According to AM05, hexagonal P4Ru6Sc (P-6m2) has a V/N of 13 Å^3/atom. At the SevenNet-l3i5 (machine-learned potential) level, rhombohedral In2Lu2S (R-3m) shows a V/N of 24 Å^3/atom. At the r²SCAN level, Ti3Pt4 (I4/mmm) shows a V/N of 16 Å^3/atom. At the PET-OMAD-S (machine-learned potential) level, Sr2SnO2SeS (Cm) shows a V/N of 20 Å^3/atom. At the HISS level, TaNbV3Al (R3m) shows a V/N of 15 Å^3/atom. In the lab, unstrained V3Si (Pm-3n) shows a volume of 13.30 Å³/atom (diffraction). At the AM05 level, A15 V3Si (Pm-3n) (-0.8% uniaxial strain along [111]) shows a V/N of 13 Å^3/atom. According to SevenNet-0 (machine-learned potential), Mg3S2Se (Immm) has a V/N of 19 Å^3/atom. As measured, unstrained Se (P3121) has a volume of 27.26 Å³/atom (diffraction). According to LDA, gray Se (+1% uniaxial strain along [0001]) (remark: doubtful: it relaxed to a cell whose proportions differ from the given one's by over 8%) has a V/N of 23 Å^3/atom.